NiAs-type ScTe (P6_3/mmc, #194), ε_biax = +3% in the (0001) plane / PET-OMat-S (machine-learned potential) (remark: without LO-TO splitting) / highest zone-center phonon frequency: 221 cm⁻¹
Heusler AuCuZn2 (Fm-3m) / r2SCAN meta-GGA (remark: without LO-TO splitting) / highest zone-center phonon frequency: 167 cm⁻¹
wurtzite GaN (P63mc), +1.5% uniaxial strain along [11-20] / RPBE (remark: without LO-TO splitting) / highest zone-center phonon frequency: 635 cm⁻¹ [lab value: unstrained GaN (P63mc): highest zone-centre phonon 692 cm⁻¹ (300 K, inelastic x-ray scattering)]
GaInMgO4 (R3m, #160), in the unit cell of CdInGaO4 / GGA-PBEsol (remark: without LO-TO splitting) / highest zone-center phonon frequency: 550 cm⁻¹
GaIn6P7 (R3m, #160) / GFN1-xTB (tight binding) (remark: without LO-TO splitting) / highest zone-center phonon frequency: 362 cm⁻¹
ZrTe2 (P-3m1), +3% biaxial strain in the (0001) plane, other dimensions held / DFT-LDA (remark: without LO-TO splitting) / highest zone-center phonon frequency: 209 cm⁻¹
In2CS (P3m1, #156), ε_biax = -1% in the (0001) plane / GGA-PBEsol (remark: without LO-TO splitting) / highest zone-center phonon frequency: 533 cm⁻¹
WMoN2 (P-6m2), +2% biaxial strain in the (0001) plane / PET-MAD-S 1.6 (machine-learned potential) (remark: without LO-TO splitting) / highest zone-center phonon frequency: 516 cm⁻¹
L10 NiFe (P4/mmm) / PET-OMat-S (machine-learned potential) (remark: without LO-TO splitting) / highest zone-center phonon frequency: 283 cm⁻¹
CsCl-type InPd / LAK (remark: without LO-TO splitting) / highest zone-center phonon frequency: 112 cm⁻¹
delafossite YCuO2 (R-3m) / SevenNet-0 (machine-learned potential) (remark: without LO-TO splitting) / highest zone-center phonon frequency: 689 cm⁻¹
W3ZrC2 (P6_3/mmc, #194) / SevenNet-0 (machine-learned potential) (remark: without LO-TO splitting) / highest zone-center phonon frequency: 534 cm⁻¹
B2NP (P-6m2, #187) / DFT-LDA (remark: without LO-TO splitting) / highest zone-center phonon frequency: 1375 cm⁻¹
Ru4NbTa3 (Pmmm, #47) / MACE-MPA-0 (machine-learned potential) (remark: without LO-TO splitting) / highest zone-center phonon frequency: 204 cm⁻¹
HfGeN2 (P4/mmm, #123) / PET-OMat-S (machine-learned potential) (remark: without LO-TO splitting) / highest zone-center phonon frequency: 502 cm⁻¹
SnSrO2 (P4mm, #99) / r2SCAN+rVV10 (remark: without LO-TO splitting) / highest zone-center phonon frequency: 415 cm⁻¹